Computed values

We ran DFT (PBEsol) on Sc2GeN [P63/mmc] and found that its average volume per atom is 15 Å³ per atom.

We ran rigid-ion Morse (force field) on ZrGeO4 [Cmmm, No. 65] (+1.5% isotropic strain within the (001) plane) and found that its average volume per atom is 11 Å³ per atom. As measured, unstrained ZrGeO4 (I41/a) has a volume of 10.41 Å³/atom (diffraction).

When Rb2OsO2F4 [C2/m, No. 12] is calculated with r2SCAN meta-GGA, the average volume per atom is 16 Å³ per atom.

When LaYO3 [P-6m2, No. 187] is calculated with r2SCAN meta-GGA, the average volume per atom is 21 Å³ per atom.